Computed values

Compound  Symmetry  Case  Theory  Remark  Result  experiment
rhombohedral perovskite AlBiO3  -  -  HSE06@PBE  -  calculated energy gap 4.26 eV  -
TlCl  F-43m  -  DFT-PBE  -  transverse acoustic velocity vT in polycrystalline form 0.356 km/s; Debye temperature (elastic) 33.66 K  TlCl (CsCl type, Pm-3m): transverse speed of sound = 1.159 km/s (298 K, Hill average from single-crystal constants, ultrasonic pulse); TlCl (Pm-3m): Debye temperature = 124 K
AlB2-type TiB2  P6/mmm  -  TPSS  -  electronic density of states near the Fermi level (within about 0.2 eV) 0.134 states/eV per atom  -
InNO4  P3221, no. 154  uniaxial [11-20] strain of -2%  HSE06@PBE  -  calculated energy gap 3.37 eV  -
HfCrN2  P-6m2  on the lattice of HfTiN2  DFT-PBEsol  without LO-TO splitting  highest Γ-point phonon frequency 605 cm^-1  -
Ag5FCl4  I4/mmm  +3% biaxial strain in the (100) plane  HSE06@PBE  -  calculated minimum direct band gap 2.552 eV  -
NiCoGeSi  Pmc21, no. 26  -  DFT-PBEsol  -  maximum distance from Co to its first-shell neighbors 2.364 angstrom  -
Sc3V3N8  P-6  -  DFT-PBE  -  density 3.235 g/cm3; average nearest-neighbor distance 1.831 angstrom; a-axis lattice constant 8.462 angstrom; c lattice constant 3.309 angstrom; mean Sc-site bond distance (CN = 4) 2.069 angstrom  -
platinum diphosphide  C2/c, no. 15  -  DFT-PBE  doubtful: the gap is so narrow that the bands may be crossed or inverted  calculated minimum direct band gap 0.245 eV  -
V3SnNa2O8  Cc, no. 9  -  PBE+U  -  a-axis lattice constant 6.117 angstrom; lattice parameter b 10.86 angstrom; c lattice constant 10.16 angstrom; lattice parameter β (conventional cell) 90.30 deg  -
AlScLa2O6  C2/m, no. 12  (100) in-plane biaxial strain of +3%  DFT-r2SCAN  -  a-axis lattice constant 9.572 angstrom; lattice parameter b 5.694 angstrom; c lattice constant 5.745 angstrom; density 5.899 g/cm3; average nearest-neighbor distance 2.048 angstrom; distance from lanthanum to the closest atom in its first coordination shell 2.428 angstrom  -
Bi2Ga2Cd  Cmmm, no. 65  -  vdW-DF2  -  electronic density of states near the Fermi level (within about 0.2 eV) 0.526 states/eV per atom  -
ordered Ga0.5Al0.5As  P3m1, no. 156  under biaxial strain of +3.6% in the (0001) plane, other dimensions fixed  GW (G0W0 from PBEsol)  -  calculated energy gap 1.17 eV  -
molybdenum sulfide selenide  P-6m2, no. 187  -  DFT (LDA)  -  calculated energy gap 0.35 eV  MoSeS (Janus 1H monolayer, P3m1): optical gap = 1.75 eV (monolayer, 77 K, photoluminescence)
ZnMn2Ni  P4/mmm, no. 123  -  DFT-PBEsol  without LO-TO splitting  highest Γ-point phonon frequency 299 cm^-1  -
silica  Cmcm, no. 63  (100) in-plane biaxial strain of +1%  DFT-PBEsol  doubtful  mh* (harmonic average over directions) 1.785 m_0  -